Simulation summary

Within DFT-HSE06, the Pb3SnSSe3 (0 1 0) surface (Cm, No. 8) (slab thickness = 6.4 Å) is found to have a calculated E_g^dir of 1.183 eV.
Within DFT-HSE06, the ordered In0.25Ga0.75P0.25As0.75 (11-20) surface (R3m, No. 160) (slab thickness = 4.0 Å) is found to have a calculated E_g^dir of 2.480 eV.
Within DFT (LDA), ordered Mg0.25Hg0.25Zn0.5S (R3m, No. 160) is found to have a calculated E_g^dir of 0.974 eV.
the UBi2O6 (11-20) surface (P-3m1, No. 164) (slab thickness = 7.8 Å) was studied in DFT-r2SCAN, where its calculated E_g^dir equals 1.619 eV.
Within HSE12s+SOC, the RbSbO2 (0 0 1) surface (C2/c, No. 15) (slab thickness = 4.7 Å) is found to have a calculated E_g^dir of 3.743 eV.
Within DFT-HSE06, a thin film exposing the (11-20) face of In4NP3 (ca. 10 Å thick, outermost phosphorus exchanged for antimony) is found to have a calculated E_g^dir of 1.206 eV.
the Cs2AuBr7 (1 0 0) surface (I4/mmm, No. 139) (slab thickness = 11.9 Å) was studied in DFT-HSE06, where its calculated E_g^dir equals 2.077 eV.
CaBe2P2 (P-3m1, No. 164) was studied in DFT-HSE06, where its calculated E_g^dir equals 2.156 eV.
the Mg2ZnO3 (1 0 0) surface (Cmc21, No. 36) (slab thickness = 4.9 Å) was studied in DFT-r2SCAN, where its calculated E_g^dir equals 2.829 eV.
Within DFT-r2SCAN, Ge2Si (I41/amd, No. 141) is found to have a calculated E_g^dir of 0.725 eV.
Within DFT (LDA), the (11-20) surface of InSbSnS (R3m) (7.1 Å film) is found to have a calculated E_g^dir of 0.596 eV.
Within HISS, the (101) surface of Ag2HgBr4 (I-42m) (5.4 Å film) is found to have a calculated E_g^dir of 3.859 eV.
Within HSEsol, the Cs2Hg3Ge2S8 (0 0 1) surface (P-1, No. 2) (slab thickness = 8.5 Å) is found to have a calculated E_g^dir of 3.008 eV.
Within GW (G₀W₀@r2SCAN), SrPb2Te3 (P-3m1, No. 164) is found to have a calculated E_g^dir of 1.778 eV.
Within MS1, an isolated sheet of ordered In0.5Ga0.5Se0.5Te0.5 (P63mc, No. 186) (1 monolayer) is found to have a calculated E_g^dir of 1.995 eV.
ordered Cd0.25Zn0.75S0.5Te0.5 (P3m1, No. 156) was studied in DFT-HSE06, where its calculated E_g^dir equals 1.273 eV.
the PbSn5Te6 (0 1 0) surface (C2/m, No. 12) (slab thickness = 20.1 Å) was studied in HSEsol, where its calculated E_g^dir equals 0.392 eV.
the SnGe4C (0 1 0) surface (Cm, No. 8) (slab thickness = 7.6 Å) was studied in DFT-r2SCAN, where its calculated E_g^dir equals 0.460 eV.
An isolated sheet of SbSe2 (C2/m, No. 12) (thickness of 4 layers) was studied in HSE06+D3, where its calculated E_g^dir equals 1.608 eV.
the BeZn2STe2 (10-10) surface (P63mc, No. 186) (slab thickness = 10.4 Å) was studied in r2SCAN+rVV10+SOC, where its calculated E_g^dir equals 1.665 eV.
the AuGaTe3 (0 1 0) surface (P-1, No. 2) (slab thickness = 6.4 Å) was studied in DFT-r2SCAN, where its calculated E_g^dir equals 0.473 eV.
Within DFT-r2SCAN, the ordered AlAs0.25Sb0.75 (11-20) surface (P3m1, No. 156) (slab thickness = 10.6 Å) is found to have a calculated E_g^dir of 1.620 eV.
A sheet of Zr2S3Se (Pmn21) (1 layer) was studied in HSE06+D3, where its calculated E_g^dir equals 1.689 eV.
Within DFT-HSE06, the Cu2O3 (0 1 0) surface (Fdd2, No. 43) (slab thickness = 14.9 Å) is found to have a calculated E_g^dir of 1.550 eV.
Within DFT-HSE06, the ordered AlP0.8Sb0.2 (1 0 0) surface (I-4, No. 82) (slab thickness = 17.7 Å) is found to have a calculated E_g^dir of 1.709 eV.
Within HISS, the ordered Cd0.6Zn0.4Te (0 1 0) surface (Cm, No. 8) (slab thickness = 8.9 Å) is found to have a calculated E_g^dir of 2.656 eV. Experiment gives Cd0.6Zn0.4Te (alloy, F-43m) a band gap of 1.84 eV (film, 4.5 K, exciton photoluminescence plus binding energy).
KMgSbCl6 (P312, No. 149) was studied in DFT-HSE06, where its calculated E_g^dir equals 4.379 eV.
the Pb3CdS2Se2 (11-20) surface (R-3m, No. 166) (slab thickness = 10.4 Å) was studied in DFT-HSE06, where its calculated E_g^dir equals 1.226 eV.
the ordered In0.4Ga0.2Al0.4Sb (1 0 0) surface (I-4m2, No. 119) (slab thickness = 4.5 Å) was studied in DFT-HSE06, where its calculated E_g^dir equals 1.480 eV.
Within r2SCAN+D3(BJ), an isolated sheet of ZrSnS2Se2 (C2/m, No. 12) (thickness of 3 layers) is found to have a calculated E_g^dir of 1.042 eV.
the Sr4PbS5 (1 1 0) surface (I4/m, No. 87) (slab thickness = 20.0 Å) was studied in DFT-PBEsol, where its calculated E_g^dir equals 2.360 eV.
the CaAgAsO4 (1 0 0) surface (I-4, No. 82) (slab thickness = 5.6 Å) was studied in DFT-HSE06, where its calculated E_g^dir equals 4.285 eV.